DFT results

Within PBEsol+D3(BJ), Cd2Sn2As2BiSb (space group C2) (remark: doubtful: it includes the strain energy of another functional's geometry) is found to have an alloy formation enthalpy from the I212121 parent compounds CdSnAsSb and CdSnAsBi of 0.464 meV/atom.
TiSn3S7Se (space group R3m) was studied in HSE12, where its calculated electronic band gap equals 1.49 eV.
Within GGA-PBEsol, SrAg2GaSn (space group Imm2) is found to have a V/N of 22.7 Å^3/atom.
Within GGA-PBEsol, cadmium pyroarsenate (space group C2/c) is found to have an electron effective mass m* of 0.28 mₑ.
Within HSE06, MgLa2YN (space group P4/mmm) (remark: without LO-TO splitting) is found to have a highest optical phonon frequency at Γ of 240 cm⁻¹.
Within LDA, BeAg2GeS4 (space group I-42m) is found to have an electron effective mass m* of 0.17 mₑ.
RhGaS (space group Pmn21) (+2% [010] uniaxial strain, lateral dimensions fixed) was studied in PET-MAD-S 1.6 (machine-learned potential), where its lowest zone-center optical phonon frequency (negative if imaginary) equals 86.65 cm⁻¹.
ScNi (space group Pm-3m) was studied in r2SCAN+rVV10, where its V/N equals 15.4 Å^3/atom. In experiments on it, the volume is 15.94 Å³/atom (diffraction).
Mg6La4AgAu (space group Fmm2) was studied in BEEF-vdW, where its V/N equals 27.5 Å^3/atom.
Within r2SCAN+rVV10, Zr3TiN4O2 (space group Cm) is found to have a V/N of 13.0 Å^3/atom.
eta-AuSn4 (space group Ccce) (ε_[001] = +0.8%, uniaxial) was studied in r²SCAN, where its length of lattice vector a equals 6.482 Å, its unit-cell edge length b equals 11.99 Å, its lattice parameter c equals 6.585 Å, its calculated density equals 8.719 g/cm³, its average distance from each atom to its closest neighbor equals 2.892 Å and its shortest center-to-vertex distance in the Au coordination polyhedron equals 2.892 Å. Measurements on AuSn4 (Ccce) find a = 6.516 Å (298 K, Bond X-ray diffractometry, on the paper's own axes). Measurements on unstrained AuSn4 (η, PtSn4 type, Aea2) find a density of 9.2 g/cm³.
Au3VTe4 (space group P-43m) was studied in GGA-PBEsol (remark: doubtful), where its average electronic part of the relative permittivity equals 13.32 and its polarization-averaged long-wavelength refractive index equals 3.650.